BEEF-vdW predicts that tetragonal VCrRu2 [#123] has a mean atomic volume of 13.6 Å^3/atom. mTASK gives tetragonal Mn2OSe [#122] (on the lattice of Cd2OSe) a highest spin moment of any atom of 4.675 μ_B. r²SCAN+rVV10 predicts that trigonal Cs2PbMnBr6 [#164] has an effective mass of electrons of 0.99 mₑ. PET-OMAD-S (machine-learned potential) predicts that monoclinic ordered Mg0.5Hg0.5SnTe2 [#10] has a Hill-averaged shear modulus GH of 18.19 GPa, a Hill Young's modulus EH of 48.44 GPa, a VRH Poisson's ratio of 0.332, a longitudinal wave velocity of the polycrystalline aggregate of 3.199 km/s, a transverse sound velocity vt of the polycrystalline aggregate of 1.606 km/s and a ΘD (elastic) of 175.3 K. rVV10 predicts that trigonal ordered In0.5Al0.5Se0.5S0.5 [#156] has a highest Gamma-point phonon wavenumber of the calculated cell of 366.9 1/cm. SevenNet-0+D3(BJ) (machine-learned potential) predicts that rhombohedral Ga2PbBr6 [#146] (-4.5% biaxial strain in the (0001) plane, other dimensions held) (remark: without LO-TO splitting) has a highest optical phonon frequency at Γ of 274 1/cm. DFT (PBEsol) predicts that monoclinic AgCdICl2 [#8] has a formation energy per atom of -0.76 eV atom⁻¹. vdW-DF3-opt1 gives tetragonal Hf2RhCu3 [#99] (at 4 GPa) a mean atomic volume of 14.6 Å^3/atom. rSCAN gives cubic MgPtAgIn [#216] a mean atomic volume of 17.6 Å^3/atom. DFT (r2SCAN) gives Mg3Hg3Se4Te2 [P3m1] a mean atomic volume of 30.0 Å^3/atom. DFT (PBEsol) predicts that thortveitite-type In2Si2O7 has a mean atomic volume of 12.1 Å^3/atom. As measured, it has a volume of 11.89 Å³/atom (300 K, diffraction). optB88-vdW gives rhombohedral ordered In0.2Ga0.2Al0.6P [#160] (remark: doubtful: it includes the strain energy of another functional's geometry) a formation energy per atom of -0.56 eV atom⁻¹. DFT (r2SCAN) predicts that orthorhombic CuSi2P3 [#44] has a minimum optical phonon frequency ω_min at the Γ point (imaginary modes negative) of 100.8 1/cm, an orientation-averaged phonon thermal conductivity at 300 K of 30.45 W/m-K and an average lattice thermal conductivity of the isotopically pure crystal at 300 K of 30.95 W/m-K. SevenNet-0 (machine-learned potential) gives trigonal TiNb2Si2C5 [#156] a Hill-averaged shear modulus GH of 54.07 GPa, a Hill Young's modulus EH of 149.6 GPa, a C11 of 309.0 GPa, a C12 of 162.4 GPa, a C13 of 156.8 GPa and a C33 of 347.3 GPa. hybrid DFT (HSE06) predicts that MgIn2GeN4 [I-42m] (-1.5% biaxial strain in the (100) plane) (remark: without LO-TO splitting) has a highest optical phonon frequency at Γ of 724 1/cm. DFT (PBEsol) predicts that monoclinic ordered Ba0.25Sr0.5Ca0.25Se [#10] has a minimum optical phonon frequency ω_min at the Γ point (imaginary modes negative) of 62.39 1/cm, an average electronic part of the relative permittivity of 5.572, an orientation-averaged phonon thermal conductivity at 300 K of 4.323 W/m-K, an average lattice thermal conductivity of the isotopically pure crystal at 300 K of 4.393 W/m-K and a long-wavelength refractive index n∞ averaged over polarisation directions of 2.361. DFT (PBEsol) gives monoclinic CdInGaSe2Te2 [#5] (-2.4% uniaxial strain along [001]) a minimum optical phonon frequency ω_min at the Γ point (imaginary modes negative) of 47.60 1/cm. TASK predicts that stannite-type CuZn2InS4 (+2.4% uniaxial strain along [110]) has a computed band gap of 1.79 eV. N12-SX predicts that tetragonal Ag2GaBO4 [#82] (-0.75% biaxial strain in the (001) plane) has a mean atomic volume of 11.3 Å^3/atom. DFT (PBEsol) predicts that hexagonal ordered Hf0.5Ti0.5B2 [#191] has an average DOS within approximately ±0.2 eV of the Fermi level of 0.134 states/eV per atom, a polarization-averaged intraband plasma energy of 4.087 eV, an unscreened plasma energy in the basal plane of 4.310 eV, an unscreened plasma frequency along c of 3.599 eV, a product of resistivity and electron mean free path, averaged over directions of 21.95 10⁻¹⁶ Ω m² and a resistivity–mean free path product in the basal plane of 19.19 10⁻¹⁶ Ω m². MS0 gives IrPtCuGa [F-43m] an average DOS within approximately ±0.2 eV of the Fermi level of 0.342 states/eV per atom and a ⟨vF⟩ of 6.344 10⁵ m/s. DFT (r2SCAN) gives Sr3As2P [P-62m] an effective mass of electrons of 0.22 mₑ. DFT-LDA gives cubic InN (remark: without LO-TO splitting) a highest optical phonon frequency at Γ of 469 1/cm. As measured, InN (F-43m) has a highest zone-centre phonon of 457 cm⁻¹ (film, Raman scattering). DFT (r2SCAN) gives rhombohedral CoIr3Sb4Te4 [#146] a minimum optical phonon frequency ω_min at the Γ point (imaginary modes negative) of 92.73 1/cm. DFT (r2SCAN) gives monoclinic Rb4SiCN4 [#12] a minimum optical phonon frequency ω_min at the Γ point (imaginary modes negative) of 48.75 1/cm, an average electronic part of the relative permittivity of 2.907 and a long-wavelength refractive index n∞ averaged over polarisation directions of 1.705. DFT (r2SCAN) gives rhombohedral B5Bi2As2Sb [#160] an a of 3.653 Å, a unit-cell edge length c of 44.87 Å, a crystal density of 7.145 g cm⁻³, a ⟨dNN⟩ of 2.169 Å, a shortest Sb nearest-neighbour distance of 2.244 Å and a distance from antimony to the furthest atom in its first coordination sphere of 2.249 Å. PET-OMat-S+D3(BJ) (machine-learned potential) predicts that trigonal Sn3PtS6Se2 [#156] has a minimum optical phonon frequency ω_min at the Γ point (imaginary modes negative) of 17.98 1/cm. M05 gives monoclinic In2PbBr2I2 [#12] (+0.8% biaxial strain in the (100) plane) a computed smallest valence-to-conduction band gap at the same k-point of 3.126 eV. PET-MAD-S 1.6+D3(BJ) (machine-learned potential) gives Rb2Pt [Fm-3m] a mean atomic volume of 38.5 Å^3/atom. DFT (r2SCAN) gives cubic CoGe2 [#225] (remark: without LO-TO splitting) a highest optical phonon frequency at Γ of 222 1/cm. GFN1-xTB (tight binding) gives SnGeSi4 [P3m1] (+1.6% uniaxial strain along [0001]) a mean atomic volume of 24.0 Å^3/atom. hybrid DFT (HSE06) predicts that WAlO4 [Cmmm] has an average DOS within approximately ±0.2 eV of the Fermi level of 0.056 states/eV per atom.